compound & symmetry & case & method & remark & result & experiment \\
\hline
cubic CdSe & No. 216 & - & r2SCAN+rVV10 & - & density 5.60 g/cc; ΔE vs. competing phases -376 meV/atom; cohesive energy of the solid 2.74 eV atom⁻¹ & density 5.674 g/cm³ (sphalerite); CdSe (P63mc): cohesive energy 108.8 kcal/mol (atomization energy per formula unit) \\
LaW2N3 & No. 12 & - & r²SCAN & - & magnetization M 0.00 μB/atom & - \\
RbLi(NO3)2 & No. 4 & (2 0 -1) slab & r²SCAN & perhaps lowered by a distortion & surface energy per unit area 0.14 J/m² & - \\
Fe9Si & No. 123 & double counting: fixed, bands: pbesol, kelvin: 600 & PBEsol+DMFT at 600 K with a fixed double counting & - & DMFT magnetic-ion character of the band-edge states (lesser of the two edge values, 0 if there is no gap or a broad band defines it) 0.00 %; average long-lived magnetic moment of the Fe atoms from DMFT 1.68 μB & - \\
RbFe(CO3)2 & No. 148 & - & r2SCAN+U & - & mean atomic volume 13.1 Å^3/atom & - \\
Ni2HfO4 & No. 129 & - & r2SCAN+U & - & computed Eg 2.18 eV & - \\
Cu2Ga5O2N & No. 35 & - & r²SCAN & - & magnetization M 0.00 μB/atom & - \\
Mn3RuGaSb5 & No. 14 & - & r2SCAN+rVV10 & - & mean atomic volume 20.9 Å^3/atom & - \\
YRhZnSi & No. 62 & no spin & r²SCAN & - & computed Eg 0.00 eV & - \\
Mn5AgGe4 & No. 147 & - & r²SCAN & - & E_f -0.10 eV atom⁻¹ & - \\
DyNiSb2 & No. 129 & - & r²SCAN & - & E_f -0.75 eV atom⁻¹ & - \\
K3PbTi2(CN2)6 & No. 146 & - & r²SCAN & - & E_f -0.50 eV atom⁻¹ & - \\
AgCoF5 & No. 15 & double counting: following, bands: pbesol, kelvin: 600 & PBEsol+DMFT at 600 K, paramagnetic & - & computed energy gap of the paramagnetic state from dynamical mean-field theory 3.3 eV; largest PM-state long-lived site magnetic moment along one axis calculated with DMFT 3.81 μB; largest DMFT instantaneous local moment m_inst along the spin quantisation axis 3.83 μB & - \\
VCrAl4 & No. 181 & no spin & r²SCAN & - & E_f 0.03 eV atom⁻¹ & - \\
Tl2MoO6 & No. 13 & - & r²SCAN & - & E_f -1.36 eV atom⁻¹ & - \\
NiIr7 & No. 225 & - & r²SCAN & - & G 209 GPa; Young modulus 524 GPa & - \\
Sb3S4 & No. 164 & - & r2SCAN+rVV10 & - & density 4.72 g/cc; ΔE vs. competing phases 77 meV/atom; cohesive energy of the solid 3.18 eV atom⁻¹; DOS at the Fermi level 0.02 per eV per atom & - \\
GdN & Fm-3m & - & r²SCAN & - & maximum local magnetic moment 6.93 μB; saturation magnetisation μ_0M_s 2.65 T; Fermi-level spin polarization magnitude 100 %; lowest energy among non-FM spin configurations, referenced to FM 10 meV per magnetic atom & saturation moment per atom 3.3 μB (0 K); GdN (Fm-3m): ordered moment 7 μB (film, 79.4 nm, for Gd, SQUID saturation magnetisation) \\
Nb2BN & No. 63 & - & r²SCAN & - & E_f -1.06 eV atom⁻¹ & - \\
Ce2YPaO8 & I-4m2 & - & the RPA on the bulk modulus (on r2SCAN's orbitals) & - & RPA bulk modulus 208 GPa & - \\
Au2MoO6 & No. 136 & - & r²SCAN & - & E_f -0.69 eV atom⁻¹ & - \\
Li12AgTi5Si6O29 & No. 99 & - & r²SCAN & - & density 3.20 g/cc; ΔE vs. competing phases 33 meV/atom; cohesive energy of the solid 5.72 eV atom⁻¹ & - \\
V7Mn8Si & No. 160 & - & r²SCAN & - & mean atomic volume 13.5 Å^3/atom & - \\
PdTiS2 & No. 12 & - & r2SCAN+rVV10 & - & magnetization M 0.00 μB/atom & - \\
LaAl2 & No. 141 & - & r²SCAN & - & bulk modulus 65 GPa & LaAl2 (Fd-3m): bulk modulus 69 GPa \\
BiSnSbO6 & P312 & - & r²SCAN & - & E_f -1.60 eV atom⁻¹ & - \\
SnMoO5 & No. 60 & - & r2SCAN+rVV10 & - & mean atomic volume 12.1 Å^3/atom & - \\
Sr2CrOsO6 & No. 126 & - & r2SCAN+U & - & E_f -2.47 eV atom⁻¹ & - \\
Th2COSe & P3m1 & - & r²SCAN & - & bulk modulus 112 GPa & - \\
Cu5SeS4 & No. 164 & - & r2SCAN+rVV10 & - & magnetization M 0.00 μB/atom & - \\
MnIrAs & F-43m & - & r²SCAN & - & maximum local magnetic moment 3.47 μB; saturation magnetisation μ_0M_s 0.72 T; Fermi-level spin polarization magnitude 55 %; lowest energy among non-FM spin configurations, referenced to FM 41.3 meV per magnetic atom & - \\
Ta7Bi & No. 129 & no spin & r2SCAN+rVV10 & - & mean atomic volume 19.5 Å^3/atom & - \\